First-principles data

tetragonal IrTi; HSE06; volume 15 Å3/atom [expt.: volume 14.74 Å³/atom (diffraction)]
AlB₃Ga₂N₂P₄ in Cm, #8, +1.5% (001) biaxial strain; GGA-PBEsol; volume 13 Å3/atom
ordered RuGa₀.₅Al₀.₅ in Fm-3m, #225; SOGGA; volume 13 Å3/atom
NiAg in R-3m; TM; volume 14 Å3/atom